Simulation summary

## NiAs-type TiSb in No. 194
r2SCAN+rVV10 results
calculated bandgap energy: 0.0 eV

## Al6C3N2 in R-3m
DFT-HSE06 results
calculated bandgap energy: 0.4 eV

## NaMgVO4 in No. 63
r2SCAN+U results
calculated bandgap energy: 4.1 eV

## delafossite CuScO2 in No. 166
DFT-PBEsol results
calculated bandgap energy: 2.2 eV
experimental value: optical gap = 3.88 eV (3-layer polytype, powder, UV-vis absorption spectra)